Simulation summary

Within r2SCAN+D3(BJ), HfZr2TaS8 (No. 3) (remark: doubtful: it includes the strain energy of another functional's geometry) is found to have a formation enthalpy of -1.70 eV per atom. Within rev-vdW-DF2, Sb substituting for Sn (site 2 of 2) in Ag5CuSn2 (Pm) (1 in 8) (remark: doubtful: it includes the strain energy of another functional's geometry) is found to have an energy of substitution of 0.12 eV. A sheet of ZrSSe (C2/m) (1 layer) was studied in PBE+D3(BJ), where its conduction band minimum below the vacuum level equals 5.31 eV. Within DFT (PBEsol), Ga3PAs2 (No. 8) is found to have a cell length a of 20.52 Å, a lattice constant b of 3.950 Å and a unit-cell parameter c of 6.845 Å. Al substituting for Si in La3Si2 (P4/mbm) (1 in 12) was studied in PET-OMat-S (machine-learned potential), where its energy of substitution equals 0.82 eV. Within HSE03, a neutral As vacancy (V_As) (site 3 of 3) in a sheet of ordered SiAs0.5P0.5 (36-atom supercell) (remark: doubtful) is found to have an E_vac − E_VBM of 5.24 eV. Within DFT (PBEsol), a neutral Zr vacancy (V_Zr) in ZrNi2 (No. 227) (24-atom supercell) is found to have an electronic DOS in a window of about ±0.4 eV centered on the Fermi energy of 0.917 states/eV per atom. Within DFT (r2SCAN), the (11-20) surface of K4ZnAs2 (R-3m) (14.2 Å film) is found to have a calculated minimum direct band gap of 0.753 eV. Within DFT (PBE), a Mo substitutional on Nb (Mo_Nb) in C11b niobium disilicide (No. 139) (sublattice concentration 1/9) (remark: doubtful: it includes the strain energy of another functional's geometry) is found to have an energy of substitution of -0.15 eV. A Lu substitutional on Sc (Lu_Sc) in ScNi2 (No. 227) (sublattice concentration 1/8) was studied in DFT (r2SCAN), where its electronic DOS in a window of about ±0.4 eV centered on the Fermi energy equals 0.776 states/eV per atom. A (001) film of Ag (about 10 Å thick) was studied in DFT (r2SCAN), where its electronic DOS in a window of about ±0.2 eV centered on the Fermi energy equals 0.253 states/eV per atom. A neutral W vacancy in WMo2C3 (P-6m2) (24-atom cell, from the pure elements) was studied in DFT-LDA (remark: doubtful: it includes the strain energy of another functional's geometry), where its ΔEf equals 6.69 eV. Cs2H6SnO6 (No. 148) was studied in DFT (PBE), where its conduction-band effective mass equals 0.44 mₑ. Within rev-vdW-DF2, a N substitutional on S (N_S) (next to 1 Mo and 2 Ta) in TaMo2ReS8 (No. 25) (sublattice concentration 1/16) is found to have an electronic DOS in a window of about ±0.4 eV centered on the Fermi energy of 0.421 states/eV per atom. Within hybrid DFT (HSE06), the (001) surface plane of ordered Si0.5Sn0.5 (No. 51) (film thickness: 18.1 Å, termination: H) is found to have a conduction band minimum below the vacuum level of 3.84 eV. The (100) surface plane of Cs2Se3 (No. 36) (d_slab = 16.2 Å) was studied in r2SCAN+rVV10, where its conduction band minimum below the vacuum level equals 3.51 eV. Within DFT (PBE), the (001) surface plane of IrCoSi2 (No. 4) (d_slab = 13.7 Å) (remark: doubtful: it includes the strain energy of another functional's geometry) is found to have a specific surface energy of 1.46 J/m². TaVTe8 (No. 89) was studied in TPSS, where its electronic DOS in a window of about ±0.4 eV centered on the Fermi energy equals 0.315 states/eV per atom, its spin polarisation in the vicinity of the Fermi level equals -0.15 % and its maximum local spin moment equals 0.889 Bohr magnetons. Te5Se3 (No. 221) was studied in DFT (PBEsol), where its formation enthalpy equals 0.05 eV per atom. Within DFT (PBE), a 2D form of TlInI2 is found to have a formation enthalpy of -0.64 eV per atom. As measured, ZnSe (F-43m) has a surface energy of 0.6 J/m² ((110) face, fracture energy, fracture experiments). Within rev-vdW-DF2, the (10-10) surface of wurtzite ZnSe (P63mc) (3.4 Å film) (remark: doubtful: it includes the strain energy of another functional's geometry) is found to have a specific surface energy of 0.36 J/m². A neutral Ti vacancy (V_Ti) in TiSi2C3 (No. 119) (54-atom supercell) was studied in DFT (r2SCAN) (remark: doubtful), where its total magnetization of the cell equals 2 Bohr magnetons. Within DFT-LDA, a Bi substitutional on Sn (Bi_Sn) in a sheet of tin diselenide (SnSe2) (doped with 25% bismuth) (remark: doubtful) is found to have a total magnetization of the cell of 0.124 Bohr magnetons and a maximum local spin moment of 0.021 Bohr magnetons. Within PBE+D3(BJ), SnPtS2Se2 (No. 12) is found to have a bulk modulus K of 38 GPa. A 2D form of GeSb2Se4 (No. 160) (layer count 1) was studied in DFT-LDA, where its cleavage energy Ecl equals 0.34 J/m². The (010) surface of TiPdSi2 (P21/m) (7.1 Å film) was studied in DFT (PBEsol), where its work function Φ equals 4.59 eV. The (110) surface plane of NiFe (No. 99) (d_slab = 5.3 Å) was studied in DFT (PBE), where its net magnetization equals 1.78 μB per atom. A neutral vanadium vacancy (Vac_V) in V2NbTe6 (No. 12) (27-atom supercell) was studied in DFT (PBEsol), where its electronic DOS in a window of about ±0.4 eV centered on the Fermi energy equals 0.658 states/eV per atom. Ba2ZrRuO6 (No. 123) was studied in r2SCAN+rVV10, where its electronic DOS in a window of about ±0.4 eV centered on the Fermi energy equals 0.201 states/eV per atom, its spin polarisation in the vicinity of the Fermi level equals -74.38 % and its maximum local spin moment equals 1.175 Bohr magnetons. sulvanite-type copper tantalum sulfide was studied in DFT (PBEsol), where its directionally averaged hole effective mass (harmonic mean) equals 0.762 mₑ. In experiments on AlN (F-43m), the smallest direct gap is 5.93 eV (film, spectroscopic ellipsometry). layered hexagonal aluminum nitride was studied in PBE+D3, where its calculated minimum direct band gap equals 3.225 eV. Within DFT-LDA, the (110) surface of 3C-SiC (F-43m) (6.2 Å film, hydrogen-capped) is found to have an E_vac − E_VBM of 5.32 eV.